With PBE, we obtain for paraelectric LiNbO3 (space group R-3c) an a-axis length of 5.223 Å, a unit-cell parameter c of 13.79 Å, a D_calc of 4.520 g cm⁻³ and a mean distance to the closest neighbouring atom of 1.989 Å. Measurements on it find a = 5.138, c = 13.499 Å (diffraction). Measurements on LiNbO3 (ilmenite, R3c) find a density of 4.628 g/cm³ (single crystal).

With PBE, we obtain for DyV2B2 (space group Fddd) an a-axis length of 6.683 Å, a cell length b of 9.272 Å and a unit-cell parameter c of 9.335 Å.

Calculations on TiSiGe (space group C2/m) (+2.4% biaxial strain in the (001) plane) with PBEsol yield an a-axis length of 14.07 Å, a cell length b of 3.667 Å, a unit-cell parameter c of 7.143 Å, a D_calc of 5.356 g cm⁻³, a mean distance to the closest neighbouring atom of 2.528 Å and a shortest bond length from Ti to its first coordination sphere of 2.600 Å.

Calculations on KLaTi2O6 (space group Amm2) with PBE yield an a-axis length of 7.848 Å, a cell length b of 5.578 Å, a unit-cell parameter c of 5.598 Å, a D_calc of 5.011 g cm⁻³ and a mean distance to the closest neighbouring atom of 2.061 Å.